{"formula": "tetragonal cadmium zinc oxide (CdZn2O3)", "sg": "I4/mmm, #139", "case": "(110) surface, slab thickness = 6.7 Å", "xc": "DFT-PBEsol", "calculated direct band gap [eV]": 0.947}
{"formula": "orthorhombic potassium thallium bromide (KTl2Br3)", "sg": "Immm, #71", "case": "(010) surface, slab thickness = 13.1 Å", "xc": "DFT-HSE06", "calculated direct band gap [eV]": 3.953}
{"formula": "orthorhombic zirconium tantalum nitride (ZrTaN3)", "sg": "Pnma, #62", "xc": "DFT-r2SCAN", "calculated direct band gap [eV]": 0.170}
{"formula": "orthorhombic In2Ga3PAs4", "sg": "Imm2, #44", "xc": "r2SCAN+rVV10+SOC", "calculated direct band gap [eV]": 0.509}
{"formula": "tetragonal lanthanum tantalum oxide (LaTaO4)", "sg": "I41/a, #88", "case": "(101) surface, slab thickness = 4.9 Å", "xc": "vdW-DF-C09", "calculated direct band gap [eV]": 4.324}
{"formula": "Sr2AsI", "case": "(11-20) film, roughly 9 angstroms thick, using the ordered phase's crystallographic axes, outermost arsenic atoms replaced by nitrogen", "xc": "DFT-PBEsol", "calculated direct band gap [eV]": 1.086}
{"formula": "KNa2Sb", "sg": "Fm-3m", "case": "(110) surface, 5.4 Å film", "xc": "DFT-HSE06", "calculated direct band gap [eV]": 0.788, "experiment": "KNa2Sb (cubic, Fm-3m): band gap 1.0 eV (p-type photocathode)"}
{"formula": "monoclinic cesium strontium tin sulfide (Cs2SrSn2S4)", "sg": "C2/m, #12", "case": "(110) surface, slab thickness = 7.9 Å", "xc": "DFT-PBEsol", "calculated direct band gap [eV]": 1.549}
{"formula": "GaAl4N5", "sg": "I4/m", "case": "(110) surface, 9.1 Å film", "xc": "DFT-HSE06", "calculated direct band gap [eV]": 3.402}
{"formula": "tetragonal strontium calcium titanium oxide (SrCaTi2O6)", "sg": "I-42m, #121", "xc": "DFT-r2SCAN", "calculated direct band gap [eV]": 2.599}
{"formula": "SnGeSi4", "sg": "I-4m2", "case": "(100) surface, 8.0 Å film, hydrogen-capped", "xc": "DFT-HSE06", "calculated direct band gap [eV]": 1.473, "surface energy referenced to the bulk and molecular H2 [J m-2]": 0.150}
{"formula": "monoclinic Pb4SnSTe4(010) surface", "sg": "Cm, #8", "case": "slab thickness = 9.1 Å", "xc": "DFT-HSE06", "calculated direct band gap [eV]": 1.341}
{"formula": "MgCN2", "sg": "P63/mmc", "case": "(11-20) surface, 8.1 Å film", "xc": "HSEsol", "calculated direct band gap [eV]": 4.359}
{"formula": "trigonal InGaSSe", "sg": "P3m1, #156", "case": "sheet, number of layers: 1", "xc": "rMGGAC", "calculated direct band gap [eV]": 2.604}
{"formula": "orthorhombic lithium oxide (LiO)", "sg": "Pnma, #62", "case": "(001) surface, slab thickness = 6.2 Å", "xc": "HISS", "calculated direct band gap [eV]": 4.801, "experiment": "bulk LiO (P63/mmc): optical gap 3.0 eV (powder, 295 K, UV/Vis diffuse reflectance)"}
{"formula": "orthorhombic rubidium aluminum sulfide (RbAlS2)", "sg": "Ama2, #40", "case": "(110) surface, slab thickness = 10.5 Å", "xc": "HSE12+SOC", "calculated direct band gap [eV]": 3.921}